Calculated properties

## CuTi2As3 (P-4m2)
r2SCAN results
unit cell dimension a: 3.534 Å
c: 7.727 Å
ρ: 6.608 g/cm3
mean NN distance: 2.573 Å

## HfZr2TiO8 (P-42m)
r2SCAN results
unit cell dimension a: 5.070 Å
c: 5.062 Å
ρ: 6.849 g/cm3
mean NN distance: 1.995 Å
distance from zirconium to the closest atom in its first coordination shell: 2.103 Å
maximum first-shell Zr–neighbour separation r_max: 2.331 Å

## MgAg₂SnSe₄ (#111), -3% uniaxial strain along [001]
r2SCAN results
unit cell dimension a: 6.008 Å
c: 6.038 Å
ρ: 5.140 g/cm3
mean NN distance: 2.585 Å
distance from silver to the closest atom in its first coordination shell: 2.634 Å
maximum first-shell Ag–neighbour separation r_max: 2.634 Å

## ZnGa2SSe3 (P1)
r2SCAN results
unit cell dimension a: 5.498 Å
lattice parameter b: 5.516 Å
c: 6.636 Å
ρ: 4.805 g/cm3
mean NN distance: 2.357 Å
average distance from Se to its 3 nearest neighbors: 2.432 Å

## AgZnGaS₃ (#8)
HSE06 results
unit cell dimension a: 12.99 Å
lattice parameter b: 3.820 Å
c: 5.688 Å
ρ: 4.433 g/cm3
mean NN distance: 2.325 Å
angle β between the conventional lattice vectors a and c: 115.9 deg

## RbKPdBr₄ (#47)
HSE06 results
unit cell dimension a: 4.492 Å
lattice parameter b: 7.500 Å
c: 7.724 Å
ρ: 3.514 g/cm3
mean NN distance: 2.754 Å
average Br nearest-neighbor distance: 2.450 Å

## Ti3Mo3Ge2Si (P-62m)
r2SCAN results
unit cell dimension a: 6.993 Å
c: 3.273 Å
ρ: 7.245 g/cm3
mean NN distance: 2.562 Å
distance from germanium to the closest atom in its first coordination shell: 2.624 Å
maximum first-shell Ge–neighbour separation r_max: 2.727 Å

## Mg2CdZnO4 (P-4m2), -1% uniaxial strain along [001]
r2SCAN results
unit cell dimension a: 3.321 Å
c: 9.279 Å
ρ: 4.711 g/cm3
mean NN distance: 2.001 Å
distance from oxygen to the closest atom in its first coordination shell: 1.973 Å
maximum first-shell O–neighbour separation r_max: 2.186 Å

## 2H-AgAlO₂, +0.75% biaxial strain in the (11-20) plane
r2SCAN results
unit cell dimension a: 2.894 Å
c: 12.35 Å
ρ: 6.221 g/cm3
mean NN distance: 1.971 Å
distance from aluminum to the closest atom in its first coordination shell: 1.919 Å
maximum first-shell Al–neighbour separation r_max: 1.932 Å
observed: unstrained AgAlO2 (2H, P63/mmc): a = 2.896, c = 12.219 Å (single crystal, X-ray diffraction)

## Sc₂SbBi (#194), at 4 GPa
r2SCAN results
unit cell dimension a: 4.128 Å
c: 13.61 Å
ρ: 6.953 g/cm3
mean NN distance: 2.908 Å
distance from bismuth to the closest atom in its first coordination shell: 2.971 Å
maximum first-shell Bi–neighbour separation r_max: 2.971 Å

## Ru₂Rh (#194)
r2SCAN results
unit cell dimension a: 2.705 Å
c: 12.86 Å
ρ: 12.44 g/cm3
mean NN distance: 2.621 Å

## SrGeTeO₆ (#149)
r2SCAN results
unit cell dimension a: 5.079 Å
c: 5.440 Å
ρ: 5.244 g/cm3
mean NN distance: 1.977 Å
observed: a = 5.066 Å (X-ray diffraction)

## CrB-type YGe, -1.2% uniaxial strain along [100]
r2SCAN results
unit cell dimension a: 4.229 Å
lattice parameter b: 10.75 Å
c: 3.981 Å
ρ: 5.926 g/cm3
mean NN distance: 2.830 Å
distance from germanium to the closest atom in its first coordination shell: 2.700 Å
observed: YGe (Cmcm): a = 4.262, b = 10.694, c = 3.941 Å (powder, diffraction, on the paper's own axes)

## TiIrSi₂ (#26)
r2SCAN results
unit cell dimension a: 3.835 Å
lattice parameter b: 4.636 Å
c: 6.346 Å
ρ: 8.720 g/cm3
mean NN distance: 2.390 Å

## BaSrMg4In2Ga2 (Amm2)
r2SCAN results
unit cell dimension a: 6.676 Å
lattice parameter b: 6.654 Å
c: 12.13 Å
ρ: 4.260 g/cm3
mean NN distance: 2.924 Å

## chalcopyrite CuGaS2 (I-42d), -1% uniaxial strain along [110]
HSE06 results
unit cell dimension a: 5.338 Å
c: 10.60 Å
ρ: 4.343 g/cm3
mean NN distance: 2.297 Å
distance from gallium to the closest atom in its first coordination shell: 2.289 Å
maximum first-shell Ga–neighbour separation r_max: 2.293 Å
observed: unstrained CuGaS2 (chalcopyrite, I-42d): a = 5.35, c = 10.46 Å (298 K); unstrained CuGaS2 (gallite, I-42d): density 4.2 g/cm³

## YVO4 (I41/amd), at 6 GPa
r2SCAN results
unit cell dimension a: 7.024 Å
c: 6.239 Å
ρ: 4.398 g/cm3
mean NN distance: 1.793 Å
distance from vanadium to the closest atom in its first coordination shell: 1.701 Å
maximum first-shell V–neighbour separation r_max: 1.701 Å
observed: YVO4 (I41/amd) at ambient pressure: a = 7.119, c = 6.29 Å (X-ray powder diffraction), density 4.22 g/cm³ (298 K)

## NaLiSn₂Br₆ (#146)
r2SCAN results
unit cell dimension a: 7.493 Å
c: 20.03 Å
ρ: 3.820 g/cm3
mean NN distance: 2.758 Å

## Mg₆SSe₂Te₃ (#6), +1.2% biaxial strain in the (100) plane
r2SCAN results
unit cell dimension a: 7.443 Å
lattice parameter b: 4.410 Å
c: 10.76 Å
ρ: 3.380 g/cm3
mean NN distance: 2.603 Å
distance from sulfur to the closest atom in its first coordination shell: 2.496 Å

## YAlN₂ (#156)
r2SCAN results
unit cell dimension a: 3.464 Å
c: 5.482 Å
ρ: 4.194 g/cm3
mean NN distance: 1.978 Å
distance from yttrium to the closest atom in its first coordination shell: 2.150 Å
maximum first-shell Y–neighbour separation r_max: 2.345 Å

## CsPdBr₃ (#12), +4.5% biaxial strain in the (100) plane
r2SCAN results
unit cell dimension a: 7.184 Å
lattice parameter b: 11.35 Å
c: 9.679 Å
ρ: 4.064 g/cm3
mean NN distance: 2.668 Å
distance from bromine to the closest atom in its first coordination shell: 2.434 Å

## In2GaN3 (P-3m1), +0.75% uniaxial strain along [0001]
r2SCAN results
unit cell dimension a: 3.191 Å
c: 7.915 Å
ρ: 8.121 g/cm3
mean NN distance: 2.243 Å
distance from nitrogen to the closest atom in its first coordination shell: 2.184 Å
maximum first-shell N–neighbour separation r_max: 2.318 Å

## TiNbCo₄Al₂ (#25)
r2SCAN results
unit cell dimension a: 3.661 Å
lattice parameter b: 3.860 Å
c: 7.187 Å
ρ: 7.039 g/cm3
mean NN distance: 2.482 Å

## Cu₂MnZrSe₄ (#42)
PBEsol results
unit cell dimension a: 8.019 Å
lattice parameter b: 8.034 Å
c: 11.26 Å
ρ: 5.396 g/cm3
mean NN distance: 2.424 Å